Computed values

Crystal & Symmetry & System & Theory & Remark & Result & measured \\
\hline
triclinic Bi1 Cr2 Si1 & P$\bar{1}$ & - & r²SCAN+rVV10 & the magnetic order is undecided & largest atomic moment 3.15 μB; magnetisation 0.00 T; size of the spin polarisation at Fermi level 0.00 %; lead of parallel spins over the best other order -190 meV per magnetic atom & - \\
monoclinic Ni$_2$P$_2$O$_6$·10H$_2$O & Cm & - & HSE06 & - & calculated band gap 5.32 eV & - \\
orthorhombic In3 Li1 & Pnma & (210) face & r²SCAN & - & work function 3.93 eV & - \\
MoAgAsS & P63mc & - & r²SCAN+rVV10 & - & volume 18.6 Å³ per atom & - \\
RhZrSbSe5 & Pnma & - & r²SCAN+rVV10 & - & density 5.98 g/cm³; energy above competing phases 41 meV/atom; cohesive energy 4.36 eV/atom & - \\
triclinic F1 Mo1 S4 V1 & P$\bar{1}$ & - & r²SCAN+rVV10 & - & net magnetic moment 0.00 μB per atom & - \\
monoclinic Ba2 Fe1 N3 Sr1 & P2$_1$/m & - & r²SCAN & - & largest atomic moment 2.05 μB; magnetisation 0.00 T; lead of parallel spins over the best other order -14 meV per magnetic atom & - \\
orthorhombic Ni1 O7 W2 & Pnma & - & r²SCAN+U+rVV10 & the magnetic order is undecided & largest atomic moment 1.70 μB; magnetisation 0.21 T; lead of parallel spins over the best other order 0.0 meV per magnetic atom & - \\
tetragonal Hf5 Mn1 Sb2 & I4/mcm & (100) face & r²SCAN & - & work function 4.17 eV & - \\
monoclinic B2 Be2 O5 & C2 & - & r²SCAN & - & density 3.19 g/cm³; energy above competing phases 75 meV/atom; cohesive energy 6.45 eV/atom & - \\
monoclinic Mo1 O6 Sc2 & Pc & - & r²SCAN & - & calculated least direct gap 2.96 eV & - \\
BiPaO4 & R-3m & (01-12) surface & r²SCAN & - & surface energy 0.70 J/m² & - \\
monoclinic O3 Pd1 Se1 & P2$_1$/m & - & r²SCAN+rVV10 & - & net magnetic moment 0.00 μB per atom & - \\
RbAg(NO3)F & P-6m2 & (11-21) surface & r²SCAN & - & surface energy 0.24 J/m² & - \\
tetragonal N1 Sb1 Sc1 & P4/nmm & - & r²SCAN+rVV10 & - & formation energy -0.95 eV per atom & - \\
rhombohedral Al1 Fe1 O3 & R3c & - & r²SCAN+U & - & volume 9.3 Å³ per atom & Al1 Fe1 O3 (Pna21): volume 9.82 Å³/atom (30 K, diffraction) \\
tetragonal Cr2 Si2 Th1 & I4/mmm & - & r²SCAN & - & volume 18.0 Å³ per atom & - \\
tetragonal Cs1 F4 Mn1 & P4/n & - & r²SCAN+U & - & bulk modulus 41 GPa & bulk modulus 25 GPa (powder, 295 K, energy-dispersive X-ray diffraction under pressure) \\
triclinic Bi1 O5 Ru1 & P$\bar{1}$ & - & r²SCAN+rVV10 & - & net magnetic moment 0.03 μB per atom & - \\
cubic Ti$_2$C & - & - & r²SCAN & - & shear modulus 81 GPa; Young's modulus 206 GPa & - \\
monoclinic Cu2 Se5 Ta2 & P2 & - & r²SCAN+rVV10 & - & volume 21.8 Å³ per atom & - \\
orthorhombic B16 Cr3 Ta4 V13 & Pmmm & - & r²SCAN & - & formation energy -0.75 eV per atom & - \\
tetragonal Fe5 Gd1 Ti4 & P4/m & - & r²SCAN & - & shear modulus 37 GPa; Young's modulus 97 GPa & - \\
orthorhombic S7 Ti1 W1 Zr1 & Pmma & - & r²SCAN+rVV10 & - & formation energy -1.07 eV per atom & - \\